At the PBEsol+SOC level, AuAgIr2Lu4C2 in I4/mmm shows a mean density of states in a window of roughly ±0.2 eV centred on EF of 0.278 states/eV per atom.
At the PET-OMat-S (machine-learned potential) level, Pt2Mo in Immm (-0.8% (100) biaxial strain) shows a V/N of 15.2 Å^3/atom. In experiments on unstrained Pt2Mo (Immm), the volume is 15.06 Å³/atom (diffraction).
At the r2SCAN+D3(BJ) level, Si3GeS6Se2 in P1 shows a crystallographic density Dx of 2.729 g/cm^3, a mean NN distance of 2.166 Å, an a of 6.168 Å, a cell length b of 6.236 Å, a lattice constant c of 8.187 Å and an average nearest-neighbor distance around Si (CN = 4) of 2.170 Å.
At the PBEsol level, In2BaSb in P4mm shows a lowest ω_opt(Γ) (< 0 if imaginary) of 59.24 1/cm, a ρph(300 K) in the ab plane of 35.59 uOhm cm, a c-axis electron-phonon resistivity at room temperature of 283.0 uOhm cm, an electron-phonon interaction constant lambda of 0.345 and a 300 K electron mean free path of 7.256 nm.